{"compound": "CsKMg2SbAs", "space_group": "Imm2", "method": "r2SCAN+SOC", "volume [Å³ per atom]": 32.6}
{"compound": "Fe2P2O7", "space_group": "C2/m", "method": "CHGNet 0.3.0 (machine-learned potential)", "remark": "doubtful: it relaxed to a cell whose proportions differ from the given one's by over 8%", "volume [Å³ per atom]": 11.5, "experimental value": "Fe2P2O7 (P21/c): volume = 10.37 Å³/atom (296 K, diffraction)"}